Cs2Zr(BO3)2 in R-3m
functional: r2SCAN+rVV10
volume: 15.4 Å3/atom

Ta2NbRu3 in Pmma
functional: r2SCAN
volume: 15.7 Å3/atom

Bi7Ru16VO48 in P-31m
functional: r2SCAN
volume: 12.3 Å3/atom

YMg7Ni16O32 in I-42m
functional: r2SCAN+U
volume: 10.2 Å3/atom

LiIrGa2 in Fm-3m
functional: r2SCAN
volume: 13.7 Å3/atom
expt.: volume = 13.53 Å³/atom (diffraction)

CsCl-type RhIn in Pm-3m
functional: r2SCAN
volume: 16.5 Å3/atom
expt.: volume = 16.32 Å³/atom (diffraction)

Pr2Sn3Bi in Amm2
functional: r2SCAN
volume: 29.3 Å3/atom

KCu7Ga8O16 in C2/m
functional: r2SCAN
volume: 11.2 Å3/atom

Ni3Bi2S2 in C2/m
functional: r2SCAN
volume: 18.4 Å3/atom
expt.: volume = 18.28 Å³/atom (diffraction)

CaIrSi3 in I4mm
functional: r2SCAN
volume: 17.3 Å3/atom

α-copper(II) orthovanadate in P-1
functional: r2SCAN+U+rVV10
volume: 11.7 Å3/atom
expt.: volume = 11.98 Å³/atom (diffraction)

thallium cadmium triiodide in Pnma
functional: r2SCAN
volume: 37.6 Å3/atom

TaGe2 in P6222
functional: r2SCANh
volume: 15.9 Å3/atom
expt.: volume = 15.79 Å³/atom (diffraction)

ThP2S6 in P42/m
functional: r2SCAN
volume: 27.2 Å3/atom

Zr2Co2In in P4/mbm
functional: r2SCAN+rVV10
volume: 17.2 Å3/atom

YZr26O54 in Fm-3m
functional: r2SCAN
volume: 11.1 Å3/atom